DFT results

compound & symmetry & system & functional & remark & result & observed \\
\hline
ordered Hf$_{0.25}$Ti$_{0.75}$O$_2$ & Cmmm & (100)-plane biaxial strain: +3% & DFT (r2SCAN) & doubtful & average electron effective mass 1.18 m0 & - \\
ordered Hf$_{0.5}$Zr$_{0.5}$O$_2$ & Pmmn & +2% biaxial strain parallel to (001), zero out-of-plane strain & DFT-PBEsol & - & lowest zone-centre optic mode frequency (negative when imaginary) -68.05 cm-1; direction-averaged optical dielectric constant 5.375; isotropically averaged refractive index n(λ → ∞) 2.318 & - \\
NaBS$_2$ (sodium metathioborate) & Pmc2$_1$ & - & rev-vdW-DF2 & - & formation energy from the elements -0.71 eV atom⁻¹ & - \\
Be$_3$CdS$_3$Se & R3m & - & DFT (r2SCAN) & - & lowest zone-centre optic mode frequency (negative when imaginary) 47.92 cm-1; direction-averaged optical dielectric constant 5.502; isotropically averaged refractive index n(λ → ∞) 2.345 & - \\
Hf3Si3N8 & P-6 & - & MACE-MPA-0+D3(BJ) (machine-learned potential) & - & lowest zone-centre optic mode frequency (negative when imaginary) -176.6 cm-1 & - \\
MoReS$_4$ & P-6m2 & P = 1 GPa & rev-vdW-DF2 & - & electronic DOS in a window of about ±0.2 eV centered on the Fermi energy 0.590 states/eV per atom & - \\
SnSi$_3$C$_2$Ge$_2$ & P3m1 & - & DFT (LDA) & - & electronic DOS in a window of about ±0.4 eV centered on the Fermi energy 0.131 states/eV per atom & - \\
CKPTi$_{2}$ & P4mm & -0.75% biaxial strain in the (110) plane & DFT-PBE & doubtful & electronic DOS in a window of about ±0.2 eV centered on the Fermi energy 0.302 states/eV per atom & - \\
SO$_2$ (sulphur dioxide) & P4$_1$2$_1$2 & - & r2SCAN+D3(BJ) & - & average electron effective mass 3.47 m0 & - \\
AgAsO3 & C2/c & +3.6% shear strain between [100] and [010] & DFT-PBE & - & mean NN distance 1.808 Å; shortest O–neighbor distance in the first coordination shell 1.666 Å; distance from O to its farthest first-shell neighbor 1.810 Å & - \\
CoPt$_2$NiGe$_4$ & Pm & - & SevenNet-l3i5 (machine-learned potential) & - & cell volume per atom 15.1 A^3/atom & - \\
Sr$_3$Zr$_2$SnO$_9$ & P4/mmm & - & AM05 & doubtful: it includes the strain energy of another functional's geometry & formation energy from the elements -3.06 eV atom⁻¹ & - \\
TaNbAsP & Imm2 & - & DFT-PBE & - & average v$_F$ 3.362 10⁵ m/s & - \\
ordered WS$_{0.5}$Se$_{0.5}$Te & P3m1, #156 & -3% biaxial strain in the (0001) plane & rev-vdW-DF2 & without LO-TO splitting & maximum zone-center phonon frequency (no LO-TO splitting) 395 cm-1 & - \\
MnFe$_3$Co$_2$Ni$_2$ & Fmmm & - & DFT (r2SCAN) & - & electronic DOS in a window of about ±0.2 eV centered on the Fermi energy 0.660 states/eV per atom; spin polarisation of the electronic states near the Fermi level -59.46 %; largest local spin magnetic moment μ$_{spin}$ 3.631 μ_B & - \\
1T-tantalum disulfide & - & P = 8 GPa & PBE+D3(BJ) & without LO-TO splitting & maximum zone-center phonon frequency (no LO-TO splitting) 407 cm-1 & TaS2 (2H, P63/mmc) at ambient pressure: highest zone-centre phonon = 404 cm⁻¹ (single crystal, 300 K, Raman spectroscopy) \\
ZrO2 & Pca21 & - & DFT (r2SCAN) & doubtful: it includes the strain energy of another functional's geometry & energy relative to the fluorite phase -38.15 meV atom⁻¹ & - \\
Ti3Si3N8 & R3 & - & PET-OMat-S (machine-learned potential) & - & single-crystal elastic constant C44 58.91 GPa; Poisson's ratio (Voigt–Reuss–Hill average) 0.370; polycrystalline longitudinal elastic wave velocity v$_l$ 8.710 km/s; polycrystalline transverse sound velocity 3.959 km/s; Debye temperature derived from elastic moduli 592.0 K & - \\
MnAu$_2$Al & Fm-3m & - & DFT-PBEsol & - & magnetic moment 0.96 Bohr magnetons per atom & saturation moment per atom = 1.05 μB (L2_1) \\
Ta$_2$NbN$_3$ & Imm2 & (001)-plane biaxial strain: -1.2% & DFT-PBEsol & - & calculated band gap E$_g$ 0.00 eV & - \\
Sr2TiNbO6 & P4/mmm & - & DFT (r2SCAN) & - & cell volume per atom 12.6 A^3/atom & - \\
LiNbO$_2$ (lithium niobite) & P6$_3$/mmc & (11-20)-plane biaxial strain: +2% & DFT-PBEsol & - & static dielectric constant ε$_0$ 16.2 & - \\
Ga$_2$AlP$_3$ & P3m1 & (0001)-plane biaxial strain: +1% & GW (G0W0 from LDA) & - & calculated band gap E$_g$ 2.11 eV & - \\
BaSrO2 & R-3m & -1.5% biaxial strain in the (0001) plane & PBEsol+D3(BJ) & - & static dielectric constant ε$_0$ 30.5 & - \\
CrP & P-6m2 & - & DFT-PBEsol & - & cell volume per atom 11.9 A^3/atom & CrP (Pnma): volume = 12.47 Å³/atom (diffraction) \\
MgSn$_3$O$_4$ & P4mm & P = 4 GPa & PBE+D3(BJ) & - & unit-cell edge length a 3.839 Å; cell length c 8.426 Å; ρ$_{calc}$ 5.944 g/cm3; mean NN distance 2.130 Å; shortest Mg–neighbor distance in the first coordination shell 1.968 Å; distance from Mg to its farthest first-shell neighbor 1.968 Å & - \\
HfZrGe$_2$Se$_8$ & C222 & P = 4 GPa & DFT-PBE & - & cell volume per atom 24.3 A^3/atom & - \\
MgCdSn2O6 & R3 & - & DFT-PBE & - & calculated band gap E$_g$ 1.60 eV & - \\
K$_2$Hg$_3$Ge$_2$Te$_8$ & C2 & - & PBE+D3(BJ) & doubtful: the gap is so narrow that the bands may be inverted & average electron effective mass 0.52 m0 & - \\
BaMgFeH$_6$ & F-43m & - & SevenNet-0 (machine-learned potential) & - & lowest zone-centre optic mode frequency (negative when imaginary) -587.2 cm-1 & - \\
NbVN$_2$ & P-6 & - & PET-OMat-S (machine-learned potential) & - & cell volume per atom 9.9 A^3/atom & - \\
ordered Sn$_{0.5}$Si$_{0.5}$O$_2$ & F-43m & - & DFT-PBE & - & average electron effective mass 0.47 m0 & - \\